{"compound": "Al2PAs", "space_group": "P3m1, trigonal", "system": "under uniaxial strain of +0.5% in the [11-20] direction", "method": "LDA", "⟨ε⊥⟩ [%]": -0.133}
{"compound": "face-centered cubic gold", "method": "PET-OMat-S (machine-learned potential)", "arithmetic mean of the Voigt and Reuss shear moduli [GPa]": 2.76, "VRH Young's modulus [GPa]": 8.23, "C11 [GPa]": 132.8, "C12 [GPa]": 130.8, "C44 [GPa]": 5.35, "ν (Hill average)": 0.490, "experimental value": "shear modulus = 27 GPa, Young's modulus = 79 GPa, C11 = 192.44 GPa (single crystal, 296.5 K), C12 = 162.98 GPa (single crystal, 296.5 K), C44 = 42 GPa (cubic, single crystal, 296.5 K), Poisson's ratio = 0.42"}
{"compound": "TaZn3", "space_group": "Pm-3m, cubic", "method": "vdW-DF2", "V/N [Å³ per atom]": 16}
{"compound": "SnSi5C6", "space_group": "P3m1, trigonal", "system": "(0001) biaxial strain, ε = -2.4%", "method": "PBE+D3", "electron effective mass m* [m0]": 0.58}
{"compound": "1T-platinum ditelluride", "system": "(10-10) biaxial strain, ε = +2%", "method": "rev-vdW-DF2", "remark": "doubtful", "average Fermi velocity [10⁵ m/s]": 4.908}
{"compound": "WB4", "space_group": "Immm", "system": "+0.75% biaxial strain in the (001) plane", "method": "MACE-MPA-0 (machine-learned potential)", "remark": "without LO-TO splitting", "highest optical phonon frequency at Γ [cm⁻¹]": 829}
{"compound": "Pb5Ge3O8", "space_group": "Cm", "system": "-3% biaxial strain in the (010) plane, other dimensions held", "method": "rev-vdW-DF2", "energy difference ΔE with respect to the unstrained lattice [meV per atom]": 8.014, "average of the two in-plane principal stresses (tension taken as positive) [GPa]": -2.562}
{"compound": "PtAl4", "space_group": "C2/m, monoclinic", "system": "under 10 GPa", "method": "r2SCAN", "V/N [Å³ per atom]": 14}
{"compound": "FeRhAl2", "space_group": "Fm-3m", "system": "on the lattice of LiRhAl2", "method": "PBEsol", "remark": "doubtful", "density of states within about 0.2 eV of the Fermi energy [states/eV per atom]": 0.685, "maximum local spin moment [Bohr magnetons]": 0.000, "spin polarization near the Fermi level [%]": -21.42}
{"compound": "V4WCN4", "space_group": "P3m1, trigonal", "method": "PET-OMat-S (machine-learned potential)", "arithmetic mean of the Voigt and Reuss shear moduli [GPa]": 219.4, "VRH Young's modulus [GPa]": 540.3, "C11 [GPa]": 627.6, "C12 [GPa]": 169.2, "C13 [GPa]": 163.0, "C33 [GPa]": 783.6}
{"compound": "NbTaAl6", "space_group": "C2/m", "method": "PBE", "V/N [Å³ per atom]": 16}
{"compound": "B2 cesium chloride", "method": "HSE06", "calculated energy gap [eV]": 6.3, "experimental value": "band gap = 8.3 eV (CsCl type, mostly low-temperature values)"}
{"compound": "BeSeO4 (beryllium selenate)", "space_group": "I-4, tetragonal", "system": "cell parameters taken from BeSO4", "method": "PBEsol", "mean NN distance [Å]": 1.622}
{"compound": "HgZnSTe", "space_group": "R3m, rhombohedral", "method": "PET-OMat-S (machine-learned potential)", "lowest optical phonon frequency at Γ (imaginary shown as negative) [cm⁻¹]": 22.19}
{"compound": "AlPO4 (aluminum phosphate)", "space_group": "I-4, tetragonal", "system": "uniaxial ε_[110] = +2.4%, ε⊥ = 0", "method": "PBEsol", "mean NN distance [Å]": 1.568, "shortest bond length from O to its first coordination sphere [Å]": 1.532, "maximum distance from O to its first-shell neighbors [Å]": 1.533}
{"compound": "HfWN2", "space_group": "P-3m1, trigonal", "method": "PET-OMat-S (machine-learned potential)", "bulk modulus [GPa]": 309}